tetragonal Sr₄ZnMg [P4/mmm] by r²SCAN => formation energy per atom -0.07 eV atom⁻¹
HgZn4Te5 [I-4m2] by PET-OMat-S (machine-learned potential) => softest optical mode frequency at q = 0 (negative if unstable) 26.81 cm-1
tetragonal YScAg₂ [P4/mmm] by r²SCAN => phonon-limited in-plane resistivity ρ_ab at 300 K 20.45 μΩ·cm, phonon-limited electrical resistivity ρ_c at 300 K 26.20 μΩ·cm, dimensionless electron–phonon coupling λ_el-ph 0.366, electron mean free path at 300 K 5.815 nm
rhombohedral SrBi₂ZrO₆ [R3̄] by r²SCAN => calculated minimum direct energy gap 3.145 eV
SrIrZn2 [R3m], -3% biaxial strain in the (0001) plane by r²SCAN (remark: without LO-TO splitting) => highest phonon wavenumber at q = 0 (without LO–TO splitting) 263 cm-1
ScAuOSe [Cmme] by r²SCAN => effective mass of electrons 0.62 m₀
monoclinic Ba₃Sr₃P₃ICl₂ [Cm], -2.4% biaxial strain in the (001) plane by GGA-PBEsol => calculated band-gap energy 1.13 eV
monoclinic ScSb₂Se₂S₂Br [C2/m], -1% uniaxial strain along [010] by HSE06+D3(BJ) => average volume per atom 23.4 A^3/atom
CaS3 [P-421m] by PET-OMAD-S (machine-learned potential) => average volume per atom 19.3 A^3/atom
cinnabar mercury(II) telluride by r²SCAN => polycrystalline shear modulus in the Voigt-Reuss-Hill approximation 9.83 GPa, E_Hill 23.86 GPa, single-crystal elastic constant C11 25.26 GPa, single-crystal elastic constant C12 3.13 GPa, single-crystal elastic constant C13 9.22 GPa; vs measured: HgTe (F-43m): shear modulus 14.7 GPa, Young's modulus 39.4 GPa (290 K, Hill average from single-crystal stiffnesses)
tetragonal BaSr₃Ni₄Si₄ [I4mm], at 1 GPa by GGA-PBEsol => average volume per atom 22.4 A^3/atom
hexagonal CsH (caesium hydride) [P6₃/mmc] by r2SCAN+D4 (remark: without LO-TO splitting) => highest phonon wavenumber at q = 0 (without LO–TO splitting) 757 cm-1
chalcopyrite CuAlS2 [I-42d], +1% uniaxial strain along [001] by r²SCAN (remark: without LO-TO splitting) => highest phonon wavenumber at q = 0 (without LO–TO splitting) 441 cm-1; vs measured: unstrained CuAlS2 (I-42d): highest zone-centre phonon 446 cm⁻¹ (single crystal, 300 K, Raman scattering)
monoclinic Lu₆N₃S₂O [C2/m] by HSE => electronic density of states near the Fermi level (within about 0.4 eV) 0.219 states/eV per atom
Y2C3N6 [C2/m] by GGA-PBEsol => softest optical mode frequency at q = 0 (negative if unstable) 108.9 cm-1, average ε_∞ 4.645, direction-averaged n(0) 2.155
Zr3GeO8 [I-42m] by HSE => calculated band-gap energy 5.73 eV
orthorhombic Zn₆S₅Se [Pmm2] by PBEsol+U => average volume per atom 18.9 A^3/atom
monoclinic Sc₃InN₄ [C2/m] by TM => calculated minimum direct energy gap 1.454 eV
rhombohedral Pt₆SnPb₅ [R32] by MACE-MPA-0 (machine-learned potential) => polycrystalline transverse sound velocity 1.398 km/s, Debye characteristic temperature from elastic data 165.6 K
orthorhombic CdBe₄S₂Se₃ [Imm2], -1.5% uniaxial strain along [010] by r²SCAN => static k value 8.6
InGa3AsSb3 [P3m1] by GAM => formation energy per atom -0.12 eV atom⁻¹
hcp metallic rhodium [P6₃/mmc], at 12 GPa by MN15-L (remark: doubtful) => mean Fermi speed 4.130 10⁵ m/s
MgLa2N2 [I4/mmm] by optB86b-vdW => formation energy per atom -1.19 eV atom⁻¹
K4CdAs2 [R-3m] by r²SCAN => calculated band-gap energy 1.03 eV
In4GaP4As [I-4m2] by HSE (remark: without LO-TO splitting) => highest phonon wavenumber at q = 0 (without LO–TO splitting) 347 cm-1
tetragonal MgZnO₂ [P4̄m2], at 4.5 GPa by PET-OMAD-S (machine-learned potential) => average volume per atom 11.5 A^3/atom
tetragonal YSc₂InN₄ [I4̄m2] by r2SCAN+rVV10 => calculated band-gap energy 1.16 eV
Cs4SeS5 [Cm], on the lattice of Fr4SeS5 by HSE => calculated band-gap energy 2.29 eV
monoclinic Mn₂HfGeN₄ [Cm] by r²SCAN (remark: not the ground state) => softest optical mode frequency at q = 0 (negative if unstable) -175.9 cm-1
cubic BaCa₂Mg [Fm3̄m] by PET-OMat-S (machine-learned potential) (remark: without LO-TO splitting) => highest phonon wavenumber at q = 0 (without LO–TO splitting) 137 cm-1
rhombohedral CaYIrRh₃ [R3m], +3.6% shear strain between [0001] and [1-100] by HSE => calculated band-gap energy 0.00 eV
hexagonal W₂P₃ [P6̄m2] by mBEEF => formation energy per atom -0.30 eV atom⁻¹